Calculated properties

| Crystal | Symmetry | System | measured | Method | Result |
|---|---|---|---|---|---|
| ordered Ba0.5Ca0.5CuO2 | Amm2, No. 38 | at 8 GPa | - | PBEsol+D3(BJ) | density of states N(E) averaged over approximately EF ± 0.2 eV 0.187 states/eV per atom |
| cubic CsPbCl3 | Pm-3m | +0.8% biaxial strain in the (001) plane | - | HSE06@PBE | computed minimum direct energy gap 2.819 eV |
| GdN | Fm-3m, No. 225 | - | a = 4.99 Å (NaCl type), density 9.1 g/cm³ (cubic, 298 K) | GGA-PBEsol | unit-cell parameter a 4.925 angstrom; density 9.524 g/cm³; avg. NN distance rNN 2.462 angstrom; d_min(N–first shell) 2.462 angstrom; maximum first-shell N–neighbour separation r_max 2.462 angstrom |
| NbMnN | I41md | +2% biaxial strain in the (001) plane | - | GGA-PBEsol | density of states N(E) averaged over approximately EF ± 0.2 eV 0.581 states/eV per atom; maximum local spin moment 1.980 μ_B; strain energy per atom 11.31 meV/atom; mean biaxial stress (tension positive) 7.711 GPa |
| SnSi2Ge3 | Imm2, No. 44 | -1% uniaxial strain along [001] | - | GGA-PBEsol | lowest q = 0 optical phonon frequency ν_opt (minus sign if imaginary) 61.30 cm-1 |
| Ta2Nb2CN3 | P4/mmm, No. 123 | - | - | GGA-PBEsol | computed band gap 0.0 eV |
| InHF2 | P4/mmm, No. 123 | - | - | GGA-PBE | CBM effective mass 0.28 m₀ |
| C15 ZrFe2 | Fd-3m | - | volume 14.83 Å³/atom (diffraction) | GGA-PBEsol | volume per atom 14 A^3/atom |